{"compound": "Cs2PtC2", "space_group": "P-3m1", "method": "AM05", "volume [Å³ per atom]": 29.1, "experiment": "volume 28.71 Å³/atom (diffraction)"}
{"compound": "tsumoite (BiTe)", "system": "under biaxial strain of -1.6% in the (0001) plane", "method": "PBE+D3(BJ)", "volume [Å³ per atom]": 33.2, "experiment": "unstrained BiTe (P-3m1): volume 33.89 Å³/atom (diffraction)"}
{"compound": "Pb7S4Se3", "space_group": "R3m", "method": "PBE", "volume [Å³ per atom]": 28.8}
{"compound": "LiSbTi2S6", "space_group": "R3", "system": "+1.5% uniaxial strain along [0001]", "method": "PBE", "volume [Å³ per atom]": 20.4}
{"compound": "V2H", "space_group": "C2/m", "method": "PET-OMAD-S (machine-learned potential)", "volume [Å³ per atom]": 9.3}
{"compound": "RbMnPtF5", "space_group": "Imma, no. 74", "method": "PBE+U", "volume [Å³ per atom]": 17.2}
{"compound": "MgGeO3", "space_group": "Cm, no. 8", "method": "MACE-MPA-0 (machine-learned potential)", "volume [Å³ per atom]": 11.3, "experiment": "MgGeO3 (C2/c): volume 10.88 Å³/atom (293 K, diffraction)"}
{"compound": "CoNi3Si8", "space_group": "C2/m, no. 12", "system": "under biaxial strain of -2% in the (100) plane", "method": "GFN1-xTB (tight binding)", "volume [Å³ per atom]": 14.4}
{"compound": "W3TaS4Se4", "space_group": "P-6m2, no. 187", "method": "PBE+D3(BJ)", "volume [Å³ per atom]": 18.9}
{"compound": "In2Ga3AlN6", "space_group": "Cm, no. 8", "system": "under biaxial strain of +1.2% in the (100) plane", "method": "PBE", "volume [Å³ per atom]": 13.1}
{"compound": "SiC", "space_group": "Pmma", "system": "at 2 GPa", "method": "PBE", "volume [Å³ per atom]": 10.6, "experiment": "SiC (24-layer polytype, R3m) at ambient pressure: volume 10.37 Å³/atom (diffraction)"}
{"compound": "HfTiO4", "space_group": "R-3m", "method": "PBEsol", "volume [Å³ per atom]": 9.8}
{"compound": "Na2LiSbO4", "space_group": "P-6m2, no. 187", "system": "under biaxial strain of -1% in the (0001) plane", "method": "PBE", "volume [Å³ per atom]": 13.4}
{"compound": "Ga6Al2NAs7", "space_group": "P3m1", "method": "PBEsol", "volume [Å³ per atom]": 21.3}
{"compound": "SnMgO2", "space_group": "P4mm, no. 99", "method": "PBE+D3(BJ)", "volume [Å³ per atom]": 17.1}
{"compound": "TaZrGe2", "space_group": "Cmmm, no. 65", "system": "P = 5 GPa", "method": "r²SCAN", "volume [Å³ per atom]": 17.3}
{"compound": "HfZr2GeO8", "space_group": "Amm2, no. 38", "method": "r²SCAN", "volume [Å³ per atom]": 11.0}
{"compound": "HfSi2", "space_group": "Fm-3m", "method": "PBEsol", "volume [Å³ per atom]": 19.7, "experiment": "HfSi2 (Cmcm): volume 16.23 Å³/atom (diffraction)"}
{"compound": "Cs2LuTa2O8", "space_group": "P4/mmm, no. 123", "method": "SevenNet-0 (machine-learned potential)", "volume [Å³ per atom]": 17.7}
{"compound": "AuGaS2", "space_group": "R-3m, no. 166", "method": "LDA", "volume [Å³ per atom]": 19.4}
{"compound": "Pb2SrCl6", "space_group": "I4/mmm, no. 139", "method": "LDA", "volume [Å³ per atom]": 29.3}
{"compound": "polar orthorhombic HfO2", "space_group": "Pca2_1, no. 29", "system": "under biaxial strain of +2.4% in the (001) plane", "method": "SevenNet-l3i5 (machine-learned potential)", "volume [Å³ per atom]": 11.7, "experiment": "unstrained HfO2 (P21/c): volume 11.53 Å³/atom (diffraction)"}
{"compound": "Hf2ZrTiO8", "space_group": "C222, no. 21", "method": "PBEsol", "volume [Å³ per atom]": 13.3}
{"compound": "Li2ZnOSe", "space_group": "P4/mmm, no. 123", "method": "PBE+U", "volume [Å³ per atom]": 12.9}